DFT results

## Mn3Fe2Sn(PO4)6 (space group P1)
HSE06 results
calculated least direct gap: 1.21 eV
calculated band gap with spin-orbit coupling: 1.21 eV

## Ca2CdBr6 (space group C2/m, monoclinic)
r²SCAN+rVV10 shifted to the HSE06 gap results
refractive index at long wavelengths: 1.85
electronic permittivity: 3.41
refractive index at 589 nm: 1.89
birefringence at long wavelengths: 0.034
birefringence at 589 nm: 0.037
Abbe number: 30

## La4ON3 (space group Pm-3m, cubic)
r2SCAN results
bulk modulus: 134 GPa

## Ca3Ni6Zn2 (space group Im-3m)
r2SCAN results
mean Bader basin volume (Ca): 13.9 Å³
mean Bader basin volume (Ni): 15.4 Å³
mean Bader basin volume (Zn): 17.2 Å³

## SrCa5Br12 (space group C2/m, monoclinic)
r²SCAN+rVV10 results
field gradient Vzz (Sr): 2.39 ×10²¹ V/m²
field gradient's asymmetry (Sr): 0.00
quadrupole coupling size (Sr): 17.6 MHz
highest NQR line (Sr): 2.94 MHz

## barium hydride bromide (space group P4/nmm, tetragonal)
r²SCAN+rVV10 results
mean Bader basin volume (Ba): 26.4 Å³
mean Bader basin volume (H): 12.0 Å³
mean Bader basin volume (Br): 36.4 Å³

## NiPd2Sn4 (space group R-3m, rhombohedral)
r2SCAN results
mean Bader basin volume (Ni): 14.3 Å³
mean Bader basin volume (Pd): 20.2 Å³
mean Bader basin volume (Sn): 21.7 Å³

## Sc2Pt6B (space group R-3m, rhombohedral)
r2SCAN results
electrons per atom (filled shells, Sc 3d): 1.7
band centre from the Fermi level (filled shells, Sc 3d): -3.83 eV
electrons per atom (filled shells, Pt 5d): 9.0
band centre from the Fermi level (filled shells, Pt 5d): -4.17 eV
electrons per atom (filled shells, B 2p): 2.6
band centre from the Fermi level (filled shells, B 2p): -6.16 eV

## vanadium disulfide (space group P63mc, hexagonal)
r²SCAN+rVV10 results
states at the Fermi level: 0.13 per eV per atom

## Co2CuGe2 (space group Pmma, orthorhombic)
r2SCAN results
states at the Fermi level: 0.41 per eV per atom

## Cu3Sn (space group P63/mmc)
r2SCAN results
volume: 14.1 Å³/atom
measured: Cu3Sn (Cmcm): volume 14.29 Å³/atom (293 K, diffraction)

## Au5InBi (space group P4/mmm, tetragonal)
r2SCAN results
formation energy: -0.02 eV/atom

## C16H20O (space group P-1, triclinic)
r²SCAN with spin–orbit coupling results
valence spin splitting: 0.00 meV
valence spin splitting coefficient α: 0.00 eV Å
conduction spin splitting: 0.00 meV
conduction spin splitting coefficient α: 0.00 eV Å

## LiAgAl2Te4 (space group I-4, tetragonal)
r²SCAN+rVV10 results
nearest neighbours (Al–Te): 2.62 Å
nearest neighbours (Li–Te): 2.73 Å
nearest neighbours (Ag–Te): 2.79 Å

## HfTiB3 (space group Cmcm, orthorhombic)
r2SCAN results
absorption of a small sphere in water (400 to 700 nm): 12 μm²/μm³
absorption of a small sphere in water (700 to 1350 nm): 5.8 μm²/μm³

## C22H24Cd2N6O14 (space group P-1, triclinic)
HSE06 results
calculated least direct gap: 4.12 eV
calculated band gap with spin-orbit coupling: 4.09 eV